DFT results

Crystal  Symmetry  Case  Theory  Remark  Result  measured
Mo2Co3  R-3m, #166  -  DFT-r2SCAN  -  magnetic moment 1.24 μB per atom  -
CdSn2ZnO4  Imm2, #44  -  vdW-DF-cx  -  formation energy -1.15 eV per atom  -
Ta2Ga  I4/mmm  -  LAK  -  volume 17.7 Å³ per atom  -
GeS2  P63/mmc  -  rev-vdW-DF2  -  density of states within about 0.2 eV of the Fermi level 0.405 states/eV per atom; energy relative to the P3121 structure 318.4 meV/atom  -
Hf3Pd5  P4/mmm, #123  -  DFT-PBEsol  -  lowest optical phonon at the zone centre (negative if imaginary) 53.41 cm⁻¹  -
germanium oxide (GeO2)  P21, #4  -  DFT-HSE06  -  calculated smallest direct gap 5.437 eV  GeO2 (rutile, P42/mnm): band gap = 4.68 eV
TiNbCu4Al2  P4/mmm  +2% biaxial strain in the (001) plane  DFT-PBEsol  -  calculated band gap 0.00 eV  -
Na3SbTe4  I-43m, #217  -  DFT-PBEsol  without LO-TO splitting  highest zone-center phonon 186 cm⁻¹  -
Cu4AlInS6  Cm, #8  ε = +2% along [001], all other strain components zero  rev-vdW-DF2  -  density of states within about 0.4 eV of the Fermi level 0.542 states/eV per atom  -
Ti3VB4  Cm  +1.5% uniaxial strain along [100]  DFT-PBEsol  -  density of states within about 0.2 eV of the Fermi level 0.481 states/eV per atom; energy relative to the unstrained cell 2.378 meV/atom; uniaxial stress, positive in tension 5.856 GPa  -
GeRhF6  R-3, #148  -  DFT-PBEsol  -  density of states within about 0.2 eV of the Fermi level 0.388 states/eV per atom; spin polarisation near the Fermi level 97.77 %; largest spin moment on one atom 0.674 μB  -
Ta3Ni4  I4/mmm, #139  under uniaxial strain of -1% in the [100] direction  EAM (force field)  -  volume 13.6 Å³ per atom  -
CoPtBr6  C2/m, #12  alternating spin-up and spin-down (010) planes  r²SCAN+rVV10  -  volume 28.0 Å³ per atom  -
Ca5MgSe6  P-62m, #189  -  DFT-PBEsol  -  formation energy -1.76 eV per atom  -
MnBAsO  Pmc21, #26  -  DFT-r2SCAN  -  largest spin moment on one atom 3.857 μB  -
KGaTe2  Cccm, #66  -  DFT-HSE06  -  volume 37.2 Å³ per atom  -
PuCo2  Fd-3m, #227  -  DFT (LDA)  doubtful  calculated band gap 0.00 eV  -
VPt2S6  R-3, #148  ISPIN = 1  r²SCAN+rVV10  -  density of states within about 0.4 eV of the Fermi level 0.760 states/eV per atom; energy relative to the ferromagnetic start 423.9 meV per V atom  -
HfO2  Pca21  -  DFT-HSE06  -  calculated band gap 6.07 eV  HfO2 (phase not stated): band gap = 6.0 eV (gate dielectric)
Hf2IrSi2  P4/mbm, #127  -  DFT-PBEsol  -  density of states within about 0.2 eV of the Fermi level 0.413 states/eV per atom  -
Mg7S2Se2Te3  R3m  -  PET-OMat-S+D3(BJ) (machine-learned potential)  -  volume 27.6 Å³ per atom  -
AgAlSeSO8  C2/m, #12  C2/m chemical order, 0% hetero-pairs  DFT-PBEsol  -  energy relative to the Cm order 2.482 meV/atom  -
Bi3ScS3Te3  Pm  -  rev-vdW-DF2  -  calculated smallest direct gap 0.986 eV  -
indium(I) fluoride (InF)  -  sheet  DFT (LDA)  -  mean in-plane Young's modulus of the sheet 20.81 N/m  -
NbMo  Pm-3m, #221  -  PET-OMat-S (machine-learned potential)  without LO-TO splitting  highest zone-center phonon 249 cm⁻¹  -
KMnBiCl6  P312, #149  FM state  DFT-r2SCAN  -  formation energy -1.57 eV per atom  -
NiAs-type NbS  P63/mmc  +1.5% uniaxial strain along [1-100]  HSE12  -  calculated band gap 0.00 eV  -
Os2As2TeSe  P-1, #2  -  PET-OMat-S (machine-learned potential)  -  formation energy -0.21 eV per atom  -
ZrSeTe  I212121, #24  -  DFT-PBEsol  -  onset of strong absorption (10 per μm) 1.551 eV; reflectance at 589 nm 38.03 %; refractive index at 589 nm 3.754; extinction coefficient at 589 nm 1.276; refractive index at 193 nm 1.482; extinction coefficient at 193 nm 1.250  -
CuHg2AlTe4  Pmn21, #31  ε = -3% along [100], all other strain components zero  DFT-r2SCAN  -  onset of strong absorption (10 per μm) 1.884 eV; reflectance at 589 nm 38.24 %; refractive index at 589 nm 3.967; extinction coefficient at 589 nm 1.011; refractive index at 193 nm 1.557; extinction coefficient at 193 nm 2.069  -
D019 Fe3Ga  -  (0001) biaxial strain, ε = -1%  CHGNet 0.3.0 (machine-learned potential)  -  volume 11.9 Å³ per atom  unstrained Fe3Ga (Pm-3m): volume = 12.45 Å³/atom (diffraction)
Co2NiAl5  I4mm, #107  under uniaxial strain of -1.2% in the [100] direction  DFT-PBEsol  -  volume 12.4 Å³ per atom  -